Tl2Hg3Se4 [C2/c] by SCAN → energy of formation -0.29 eV/atom
GdCd4O(BO3)3 [Cm] by revPBE → energy of formation -1.88 eV/atom
orthophosphoric acid [P21/c] by DFT-HSE06 → calculated band gap 7.85 eV
HoAu3 [Pmmn] by revPBE+D3 → lattice constant a 4.940 Å, lattice constant b 5.997 Å, lattice constant c 5.088 Å; vs measured: a = 4.966, b = 6.06, c = 5.086 Å (diffraction, on the paper's own axes)
rutile CrO2 [P42/mnm], on the r2SCAN+U structure by PBEsol-1/2 → calculated band gap 0.00 eV
PbFeO(BO3) [Pnma] by optB88-vdW → calculated least direct gap 0.34 eV
MgCu2-type GdAl2 by optB86b-vdW → spin moment of Gd 7.15 μB
titanium aluminium carbide 312 [P63/mmc] by revPBE+D3 (remark: the same as without the splitting, since it is a metal in revPBE+D3) → highest phonon at Γ with LO-TO splitting 691 cm⁻¹
Sr-åkermanite (distrontium magnesium disilicate) [P-421m] by DFT-PBEsol → lattice constant a 8.010 Å, lattice constant c 5.146 Å; vs measured: a = 8.011, c = 5.164 Å (293 K, diffraction)
filled skutterudite CeOs4P12 by rev-vdW-DF2 → volume 15.7 Å³/atom
Cs2CO3 [P21/c] by vdW-DF-cx (remark: it relaxed far from the starting structure) → volume 20.6 Å³/atom; vs measured: volume = 21.21 Å³/atom (diffraction)
C15 ZrFe2 by MS2 → energy of formation -0.22 eV/atom; vs measured: formation enthalpy = -75 kJ/mol (give or take 0.021, at 298 K, from a review of thermodynamic studies)
Nb2AlC MAX phase by OFR2 → lattice constant a 3.099 Å, lattice constant c 13.895 Å; vs measured: a = 3.103, c = 13.83 Å
orthorhombic holmium orthocobaltite, using the r2SCAN+U-optimized structure by r2SCAN0 (remark: 4f levels left out) → calculated least direct gap 4.54 eV
zinc cobaltite [Fd-3m] by r2SCAN+U → highest phonon at Γ with LO-TO splitting 730 cm⁻¹
filled skutterudite LaRu4P12 by revPBE → isotropic shear modulus 98.1 GPa, isotropic Young's modulus 244 GPa, isotropic Poisson's ratio 0.242, elastic constant C11 282 GPa, elastic constant C12 95.2 GPa, elastic constant C13 95.2 GPa
LuAu2 [I4/mmm] by HSE06, corrected for spin-orbit coupling → energy of formation -0.89 eV/atom
potassium metaborate [R-3c] by r2SCAN+rVV10 → volume 13.8 Å³/atom; vs measured: volume = 14.37 Å³/atom (diffraction)
AgBiP2Se6 [R-3] by PBE0 → calculated least direct gap 3.09 eV; vs measured: smallest direct gap = 1.67 eV (at 20 K, by thermoreflectance, on a thin flake)
cubic cobalt monoxide [Fm-3m] by vdW-DF2 → lattice constant a 4.358 Å; vs measured: a = 4.28 Å (rock salt)
modified-fluorite ruthenium oxide by rev-vdW-DF2 → isotropic shear modulus 154 GPa, isotropic Young's modulus 394 GPa, isotropic Poisson's ratio 0.277, elastic constant C11 479 GPa, elastic constant C12 203 GPa, elastic constant C13 203 GPa
L21 Ru2TiSi by DFT-PBE → volume 13.5 Å³/atom
Li2EuGeS4 [I-42m] by HSE06+D3 → spin moment of Eu 6.90 μB
EuOs4Sb12 [Im-3] by BLYP → calculated band gap 0.00 eV
rock-salt rubidium bromide [Fm-3m] by MS2 → longitudinal speed of sound 2.64 km/s, transverse speed of sound 1.45 km/s, Debye temperature 134 K; vs measured: longitudinal speed of sound = 2.585 km/s (rock salt, single crystal, 295 K, Hill average of single-crystal constants, ultrasonic pulse), transverse speed of sound = 1.403 km/s (isotropic speed), Debye temperature = 130 K (298 K, from elastic constants)
In4(P2S6)3 [P21/c], lattice parameters and atomic positions from r2SCAN+rVV10 by CAM-B3LYP → calculated least direct gap 5.33 eV
L12 FeNi3 by vdW-DF3-opt2 → energy of formation -0.09 eV/atom
Sm4GaSbS9 [Aea2] by HSE06+D3 → energy of formation -1.85 eV/atom
Fe2P-type Pt2Ge by LAK → lattice constant a 6.760 Å, lattice constant c 3.673 Å; vs measured: a = 6.683, c = 3.527 Å (Fe2P type)
Cs3Bi2I6Cl3 [P-3m1], on the r2SCAN+rVV10 structure by QSGW with the vertex → calculated least direct gap 3.76 eV; vs measured: optical gap = 2.07 eV
AlB2-type niobium diboride by DFT-r2SCAN → lattice constant c 3.318 Å; vs measured: a = 3.086, c = 3.318 Å (AlB2 type)
La3Si2 [P4/mbm] by DFT-HSE06 → net moment 0.16 μB/atom